Cu₃In (I4/mmm, no. 139) by PBEsol -> computed VBM–CBM gap 0.0 eV
β-cristobalite silicon dioxide (I-42d, no. 122) by PET-MAD-S 1.6 (machine-learned potential) -> V/N 15 Å³ per atom [experiment: SiO2 (P3121): volume 12.62 Å³/atom (diffraction)]
BaPtSnGe2 (I4mm) by r2SCAN -> computed VBM–CBM gap 0.0 eV
Co₂Mn₂PbSnZr₂ (Pmn2₁, no. 31), 2/2 superlattice by HSE06 (remark: doubtful: the cells may be in different spin or electronic states, so their differences needn't come from the stated change) -> net magnetic moment μ 1.1 μ_B/atom